Crystal & Space group & Case & Method & Remark & Result & experimental value \\
\hline
LaYO2 & R-3m & (11-20) surface, 13.4 Å film & HSE & - & workfunction 2.28 eV & - \\
YAgAl & P-6m2 & neutral Y vacancy (site 1 of 2), 36-atom cell, from the pure elements & r²SCAN & doubtful: a label or description may not fit the structure that was computed & defect formation enthalpy ΔH$_f$ 3.05 eV & - \\
Ta$_2$PdSe$_6$ & C2/m & S$_\text{Se}$ (site 2 of 3), 1 out of 18 & rev-vdW-DF2 & - & N(E) within ~0.4 eV of E$_F$ 0.182 states/eV per atom & - \\
UIn3 & Pm-3m & Si substituting for In, 1 in 24 & GGA-PBEsol & - & lattice parameter along the a axis 4.539 Å; mean distance between the dopant and its 12 nearest neighbours 3.163 Å; lattice volume change on a per-atom basis -1.306 % & - \\
cattierite (cobalt disulphide) & - & - & r²SCAN & - & volume per atom 14.0 Å3/atom & volume = 14.16 Å³/atom (295 K, diffraction) \\
orthorhombic Li2ZnGeS4 & Fmm2, orthorhombic & - & r²SCAN & doubtful & hole conductivity effective mass (directional harmonic mean) 1.377 m_e & - \\
BaHfP2 & R-3m & (11-20) surface, 9.7 Å film & r²SCAN & - & workfunction 3.28 eV & - \\
Mn (elemental manganese) & I$\bar{4}$3m & Cd$_\text{Mn}$ (site 3 of 4), 1 out of 29 & GGA-PBEsol & doubtful: the cells may be in different spin or electronic states, so their differences needn't come from the stated change & net spin magnetization integrated over the cell 5.584 Bohr magnetons; largest local spin magnetic moment μ$_{spin}$ 2.689 Bohr magnetons & - \\
CaRuSn (100) & P4/nmm & 9.0 Å thick film & PET-OMAD-S (machine-learned potential) & - & surface formation energy 1.20 J m-2 & - \\
V3Zn2N & P4132 & (001) surface, 9.7 Å film & r2SCAN+rVV10 & - & theoretical band gap 0.00 eV & - \\
IrNi$_6$Cu & P4/mmm & - & r2SCAN+rVV10 & - & N(E) within ~0.4 eV of E$_F$ 1.018 states/eV per atom; spin polarization near the Fermi level -49.91 %; largest local spin magnetic moment μ$_{spin}$ 0.867 Bohr magnetons & - \\
Y2Pt10Al3Ga & Amm2 & - & SOGGA11 & - & N(E) within ~0.4 eV of E$_F$ 0.235 states/eV per atom & - \\